Computed values

C4O2Se4 (space group P21/c), at 1.5 GPa by HSE06+D3 → cell parameter a 3.952 Å, lattice constant b 11.55 Å, unit-cell edge length c 7.887 Å, density 3.666 g/cm3, ⟨d_NN⟩ 1.498 Å, shortest O nearest-neighbour distance 1.203 Å
CH7P7O4 (space group Pc), -1% biaxial strain in the (100) plane by HSE06+D3 → cell parameter a 3.764 Å, lattice constant b 8.648 Å, unit-cell edge length c 17.10 Å, density 1.802 g/cm3, ⟨d_NN⟩ 1.480 Å, shortest P nearest-neighbour distance 1.405 Å
InAu3Ni (space group I4mm), at a pressure of 20 GPa by r2SCAN → cell parameter a 3.022 Å, unit-cell edge length c 16.59 Å, density 16.75 g/cm3, ⟨d_NN⟩ 2.660 Å, shortest In nearest-neighbour distance 2.803 Å, longest In–neighbour distance in the first coordination sphere 3.626 Å
Hf8Ni4As3P (space group Cm), +0.75% biaxial strain in the (001) plane by r2SCAN → cell parameter a 10.54 Å, lattice constant b 7.317 Å, unit-cell edge length c 7.552 Å, density 11.75 g/cm3, ⟨d_NN⟩ 2.514 Å, shortest Ni nearest-neighbour distance 2.319 Å
C34H44 (space group P-1) by HSE06+D3 → cell parameter a 5.346 Å, lattice constant b 8.503 Å, unit-cell edge length c 14.92 Å, density 1.167 g/cm3, ⟨d_NN⟩ 1.128 Å, shortest C nearest-neighbour distance 1.080 Å [measured: a = 5.392, b = 8.66, c = 15.19 Å (single crystal, 223.2 K, single-crystal X-ray diffraction, on the paper's own axes)]
Ge6Si3C (space group R3m), -1.2% biaxial strain in the (0001) plane by r2SCAN → cell parameter a 3.781 Å, unit-cell edge length c 47.09 Å, density 4.548 g/cm3, ⟨d_NN⟩ 2.268 Å, shortest C nearest-neighbour distance 1.989 Å, longest C–neighbour distance in the first coordination sphere 1.989 Å
Zn3CdO4 (space group R-3m), +2% (0001) biaxial strain by r2SCAN → cell parameter a 3.156 Å, unit-cell edge length c 30.13 Å, density 7.141 g/cm3, ⟨d_NN⟩ 2.190 Å, shortest Cd nearest-neighbour distance 2.340 Å, longest Cd–neighbour distance in the first coordination sphere 2.340 Å
Zr3Se5Te (space group R3), -1.5% (0001) biaxial strain by r2SCAN+D3(BJ) → cell parameter a 6.517 Å, unit-cell edge length c 19.10 Å, density 5.646 g/cm3, ⟨d_NN⟩ 2.699 Å, shortest Te nearest-neighbour distance 2.889 Å, longest Te–neighbour distance in the first coordination sphere 2.889 Å
SrO4 (space group P2/m) by r2SCAN → cell parameter a 3.456 Å, lattice constant b 3.505 Å, density 3.393 g/cm3, ⟨d_NN⟩ 1.606 Å, β (conventional cell) 95.19 deg
AuCu3-type Al3Pu by PBEsol → cell parameter a 4.207 Å, density 7.246 g/cm3, ⟨d_NN⟩ 2.975 Å [measured: a = 4.262 Å (Cu3Au type), density = 6.862 g/cm³ (cubic, form stable above 1483 K, X-ray density)]
Cr2TiHf3Si4 (space group Amm2), +1% axial strain in the [100] direction by r2SCAN → cell parameter a 3.791 Å, lattice constant b 9.137 Å, unit-cell edge length c 8.963 Å, density 8.554 g/cm3, ⟨d_NN⟩ 2.482 Å, shortest Ti nearest-neighbour distance 2.531 Å
Al2Pt2FeMnTi2 (space group P-4m2) by PBEsol → cell parameter a 4.234 Å, unit-cell edge length c 5.995 Å, density 10.05 g/cm3, ⟨d_NN⟩ 2.591 Å
CsCrTe2 (space group R3m), +0.5% biaxial strain in the (0001) plane by PBEsol → cell parameter a 4.146 Å, unit-cell edge length c 25.22 Å, density 5.838 g/cm3, ⟨d_NN⟩ 2.990 Å, shortest Te nearest-neighbour distance 2.756 Å, longest Te–neighbour distance in the first coordination sphere 2.764 Å
MnSc2C2 (space group C2/m) by r2SCAN → cell parameter a 10.33 Å, lattice constant b 4.682 Å, unit-cell edge length c 6.230 Å, density 4.260 g/cm3, ⟨d_NN⟩ 1.989 Å, β (conventional cell) 119.1 deg
Ga2AuPtLa (space group P4/nmm) by PBEsol → cell parameter a 4.380 Å, unit-cell edge length c 10.27 Å, density 11.30 g/cm3, ⟨d_NN⟩ 2.667 Å
Sn2Ir3Sc2 (space group R3m) by r2SCAN → cell parameter a 4.509 Å, unit-cell edge length c 21.89 Å, density 11.69 g/cm3, ⟨d_NN⟩ 2.721 Å